In4Se3S (R3m), +0.5% uniaxial strain along [11-20] by HSE06+D3(BJ) (remark: without LO-TO splitting) => maximum zone-center phonon frequency (no LO-TO splitting) 276 cm-1
BeSe$_{3}$Te$_{2}$Zn$_{4}$ (Imm2) by PET-OMat-S (machine-learned potential) (remark: without LO-TO splitting) => maximum zone-center phonon frequency (no LO-TO splitting) 471 cm-1
ordered Ta$_{0.25}$Nb$_{0.75}$Mo (Pmmm), under uniaxial strain of +1.6% in the [010] direction by PET-OMat-S (machine-learned potential) (remark: without LO-TO splitting) => maximum zone-center phonon frequency (no LO-TO splitting) 247 cm-1
ordered MgIn$_{1.5}$Ga$_{0.5}$O$_{4}$ (R-3m), biaxially strained by -2.4% in the (11-20) plane by r2SCAN (remark: without LO-TO splitting) => maximum zone-center phonon frequency (no LO-TO splitting) 655 cm-1
ordered GaSe$_{0.5}$S$_{0.5}$ (P2/m) by PBEsol (remark: doubtful: it relaxed to a cell whose proportions differ from the given one's by over 8%; without LO-TO splitting) => maximum zone-center phonon frequency (no LO-TO splitting) 360 cm-1; vs experimental value: GaSe0.5S0.5 (alloy, layered hexagonal, P63/mmc): highest zone-centre phonon = 340 cm⁻¹ (Raman spectroscopy)
RuTe5 (Cmmm), at 1.5 GPa by rVV10 (remark: without LO-TO splitting) => maximum zone-center phonon frequency (no LO-TO splitting) 178 cm-1
Ge$_{2}$InO$_{7}$Sc (C2) by r2SCAN (remark: without LO-TO splitting) => maximum zone-center phonon frequency (no LO-TO splitting) 1002 cm-1
Pd3In (Pm-3m), +1.5% biaxial strain in the (111) plane by MACE-MPA-0 (machine-learned potential) (remark: without LO-TO splitting) => maximum zone-center phonon frequency (no LO-TO splitting) 165 cm-1
AuCsMgS$_{2}$ (Cmme) by PBEsol (remark: without LO-TO splitting) => maximum zone-center phonon frequency (no LO-TO splitting) 371 cm-1
PdGeS4 (P2/m), at 8 GPa by vdW-DF-C09 (remark: without LO-TO splitting) => maximum zone-center phonon frequency (no LO-TO splitting) 364 cm-1
AlHf$_{2}$Ti (P4/mmm), keeping the HgHf$_{2}$Ti lattice by r2SCAN (remark: without LO-TO splitting) => maximum zone-center phonon frequency (no LO-TO splitting) 260 cm-1
FeNiPt$_{2}$ (P4/mmm), under uniaxial strain of -2.25% in the [001] direction by r2SCAN (remark: without LO-TO splitting) => maximum zone-center phonon frequency (no LO-TO splitting) 237 cm-1
1T-Te$_{2}$Ti, keeping the TaTe$_{2}$ lattice by r2SCAN+D3(BJ) (remark: without LO-TO splitting) => maximum zone-center phonon frequency (no LO-TO splitting) 278 cm-1
Ta3Mg (P4/mmm), on the lattice of Ta3In by HISS (remark: without LO-TO splitting) => maximum zone-center phonon frequency (no LO-TO splitting) 298 cm-1
SSe$_{2}$Sr$_{3}$ (P-3m1), under uniaxial strain of +1% in the [1-100] direction by HISS (remark: without LO-TO splitting) => maximum zone-center phonon frequency (no LO-TO splitting) 238 cm-1
ScO2 (C2/m), +3% uniaxial strain along [100], other dimensions held by BLYP (remark: without LO-TO splitting) => maximum zone-center phonon frequency (no LO-TO splitting) 811 cm-1
AgCdHfPd (F-43m) by PBEsol (remark: without LO-TO splitting) => maximum zone-center phonon frequency (no LO-TO splitting) 155 cm-1
CuAsS (P-3m1) by HISS (remark: without LO-TO splitting) => maximum zone-center phonon frequency (no LO-TO splitting) 495 cm-1
AlCuS$_{4}$Sn (I-4) by PBEsol (remark: without LO-TO splitting) => maximum zone-center phonon frequency (no LO-TO splitting) 437 cm-1
ordered Sr$_{2}$Mg$_{0.5}$Cd$_{0.5}$PAs (Pm) by SevenNet-l3i5 (machine-learned potential) (remark: without LO-TO splitting) => maximum zone-center phonon frequency (no LO-TO splitting) 286 cm-1
D019 InNi$_{3}$ by PET-OMat-S (machine-learned potential) (remark: without LO-TO splitting) => maximum zone-center phonon frequency (no LO-TO splitting) 260 cm-1
trigonal LiNbO$_{3}$, under uniaxial strain of -1.2% in the [0001] direction by r2SCAN (remark: without LO-TO splitting) => maximum zone-center phonon frequency (no LO-TO splitting) 892 cm-1; vs experimental value: unstrained LiNbO3 (R-3): highest zone-centre phonon = 738 cm⁻¹ (powder, Raman scattering)
La$_{6}$LuO$_{2}$Sc (Fm-3m) by HSE06 (remark: without LO-TO splitting) => maximum zone-center phonon frequency (no LO-TO splitting) 292 cm-1
AuIrSc$_{4}$ (P4/mmm), keeping the Ti$_{4}$IrAu lattice by HSE06 (remark: without LO-TO splitting) => maximum zone-center phonon frequency (no LO-TO splitting) 378 cm-1